DFT results

Cs1 H6 Hf1 K1 O6 (space group R3, no. 146); DFT-PBEsol (remark: doubtful: it relaxed to a cell whose proportions differ from the given one's by over 8%); mean atomic volume 11.4 A^3/atom
C1 O1 V2 (space group R-3m, no. 166); DFT (LDA); mean atomic volume 8.8 A^3/atom
Hg1 K4 P2 (space group R-3m, no. 166); PET-OMat-S (machine-learned potential); mean atomic volume 36.6 A^3/atom [measured: volume 35.78 Å³/atom (diffraction)]
HfSiO4 (hafnium silicate) (space group C2, no. 5), P = 4 GPa; vdW-DF-cx; mean atomic volume 13.4 A^3/atom [measured: HfSiO4 (I41/amd) at ambient pressure: volume 10.73 Å³/atom (diffraction)]
Ag1 Cu1 Si4 Zr2 (space group P-4m2, no. 115), +0.5% [110] uniaxial strain; DFT-PBEsol; mean atomic volume 15.9 A^3/atom
ordered Ga0.125Al0.875N (space group P3m1, no. 156), -0.75% (0001) biaxial strain; SevenNet-l3i5 (machine-learned potential); mean atomic volume 10.6 A^3/atom
Ge3 Si2 Zr1 (space group I-4m2, no. 119); MACE-MPA-0 (machine-learned potential); mean atomic volume 23.7 A^3/atom
Cd3 Mg1 O8 Zn4 (space group Pm, no. 6), +0.75% [001] uniaxial strain; DFT-PBEsol; mean atomic volume 13.4 A^3/atom